Calculated properties

cubic GeNiSi (F-43m, cubic) by DFT-PBEsol → atomic volume 14.2 Å^3/atom
monoclinic HfGe<sub>4</sub>SiN<sub>8</sub> (C2/m, monoclinic), uniaxial strain ∥ [001]: -1.5% by DFT-PBEsol → atomic volume 10.3 Å^3/atom
monoclinic ZnMgCl<sub>4</sub> (C2/m, monoclinic), biaxial ε<sub>∥</sub> = +1.6%, (100) plane by MACE-MPA-0+D3(BJ) (machine-learned potential) → atomic volume 21.9 Å^3/atom
berndtite (SnS<sub>2</sub>) (P-3m1, trigonal), biaxial ε<sub>∥</sub> = -2.4%, (0001) plane by r2SCAN+D3(BJ) → atomic volume 22.2 Å^3/atom
orthorhombic NbTaNa<sub>2</sub>O<sub>6</sub> (Amm2, orthorhombic), uniaxial strain ∥ [010]: +1.6% by MACE-MPA-0 (machine-learned potential) → atomic volume 13.0 Å^3/atom
hexagonal TaN (P6<sub>3</sub>/mmc, hexagonal) by PBE+rVV10L → atomic volume 10.7 Å^3/atom [experimental value: volume 9.89 Å³/atom (diffraction)]
fluorite CeO<sub>2</sub> by DFT (LDA) → atomic volume 12.9 Å^3/atom [experimental value: volume 13.19 Å³/atom (295 K, diffraction)]
cubic TiBaO<sub>3</sub> by PBE+U → atomic volume 13.1 Å^3/atom [experimental value: volume 12.86 Å³/atom (diffraction)]
orthorhombic NiMn<sub>3</sub>P<sub>2</sub> (Pmc2<sub>1</sub>, orthorhombic) by DFT-PBE → atomic volume 11.6 Å^3/atom
hexagonal AlInTe<sub>3</sub> (P6<sub>3</sub>/mmc, hexagonal) by PET-OMat-S (machine-learned potential) → atomic volume 32.5 Å^3/atom
tetragonal Li<sub>6</sub>O<sub>2</sub>ClBr (P4/mmm, tetragonal), biaxial ε<sub>∥</sub> = -2%, (001) plane by MACE-MPA-0 (machine-learned potential) → atomic volume 12.1 Å^3/atom
monoclinic AlGa<sub>3</sub>Sb<sub>2</sub>As<sub>2</sub> (Cm, monoclinic) by DFT-PBE → atomic volume 27.2 Å^3/atom
rhombohedral Pb<sub>4</sub>SeTe<sub>3</sub> (R-3m, rhombohedral) by rev-vdW-DF2 → atomic volume 34.3 Å^3/atom
tetragonal AgCa<sub>2</sub>Ge (P4/mmm, tetragonal) by DFT-PBE → atomic volume 24.6 Å^3/atom
orthorhombic TiScN<sub>2</sub> (Pmmn, orthorhombic), uniaxial strain ∥ [010]: +1% by DFT-PBE → atomic volume 10.5 Å^3/atom
orthorhombic SnRh<sub>2</sub> (Pnma, orthorhombic) by DFT-PBE → atomic volume 16.2 Å^3/atom [experimental value: volume 15.94 Å³/atom (diffraction)]
tetragonal HgZnCl<sub>4</sub> (P-4m2, tetragonal) by PET-OMat-S+D3(BJ) (machine-learned potential) → atomic volume 26.5 Å^3/atom
monoclinic Ge<sub>2</sub>Bi<sub>2</sub>Te<sub>5</sub> (Cm, monoclinic), biaxial ε<sub>∥</sub> = -2.4%, (001) plane by DFT-PBEsol → atomic volume 30.2 Å^3/atom
orthorhombic InYBa<sub>2</sub>Se<sub>5</sub> (Cmc2<sub>1</sub>, orthorhombic), biaxial ε<sub>∥</sub> = -1%, (001) plane by PET-MAD-S 1.6 (machine-learned potential) → atomic volume 30.1 Å^3/atom [experimental value: unstrained InYBa2Se5 (Cmc21): volume 29.37 Å³/atom (153 K, diffraction)]
CdGeNAs (P3m1) by DFT-PBE → atomic volume 20.2 Å^3/atom
CaF2-type NiSi<sub>2</sub> by DFT-PBE → atomic volume 13.4 Å^3/atom [experimental value: volume 13.17 Å³/atom (diffraction)]
rhombohedral Nb<sub>2</sub>BO (R-3m, rhombohedral) by DFT-PBE → atomic volume 12.0 Å^3/atom
21R-SiC (R3m, rhombohedral) by DFT (LDA) → atomic volume 10.3 Å^3/atom [experimental value: SiC (P3m1): volume 10.34 Å³/atom (diffraction)]
rhombohedral NiRuSi<sub>4</sub> (R-3m, rhombohedral), at 3 GPa by PET-OMat-S (machine-learned potential) → atomic volume 14.1 Å^3/atom